Q: What does DFT (PBEsol) give for the (110) surface plane of Ti2FeIr (space group P4/mmm, No. 123) (6.3 Å thick)?
A: The magnetization M is 0.00 Bohr magnetons per atom.

Task: estimate the TM result for a bismuth-for-iron substitution (Bi_Fe) in Ba2FeWO6 (space group Fm-3m, No. 225) (on 1 of 4 sublattice sites) (remark: doubtful: it includes the strain energy of another functional's geometry).
Answer: ΔE_sub 2.61 eV

Q: What does HSE06+D3(BJ) give for VNi2Te3 (space group P21/m)?
A: The density of states within about 0.4 eV of the Fermi energy is 0.386 states/eV per atom.

Task: estimate the DFT (PBEsol) result for the (11-20) surface plane of Ag6TeO6 (space group R-3, No. 148) (5.1 Å thick).
Answer: mean nearest-neighbour (NN) spacing 2.044 Å, slab thickness between the outermost nuclei 3.018 Å and minimum nearest-neighbour distance 1.943 Å

Task: estimate the r2SCAN meta-GGA result for Nb2WRh3Al6 (space group Cmmm, No. 65).
Answer: density of states within about 0.4 eV of the Fermi energy 0.403 states/eV per atom, G_Hill 90.08 GPa, Hill Young's modulus E_H 232.7 GPa, energy of mixing ΔE_mix (reference states: NbRhAl2 and WRhAl2, both in space group P4/mmm) -6.364 meV atom⁻¹, ν_H 0.292 and longitudinal wave velocity of the polycrystalline aggregate 6.216 km/s

Experimentally, bulk CoSb2O6 (P42/mnm) has an optical gap of 1.82 eV (powder, UV-visible spectroscopy).
Task: estimate the PBEsol+DMFT result for the (10-11) surface plane of CoSb2O6 (space group P-31m, No. 162) (9.4 Å thick) (remark: not the ground state).
Answer: calculated VBM–CBM gap 1.78 eV

Task: estimate the DFT-LDA result for a zirconium-for-yttrium substitution (Zr_Y) in LaYAgZn (space group P4mm, No. 99) (on 1 of 8 sublattice sites).
Answer: density of states within about 0.4 eV of the Fermi energy 0.941 states/eV per atom

Q: What does vdW-DF-cx give for ordered SrAu2In0.5Ga1.5 (space group P-4m2, No. 115)?
A: The density of states within about 0.4 eV of the Fermi energy is 0.437 states/eV per atom.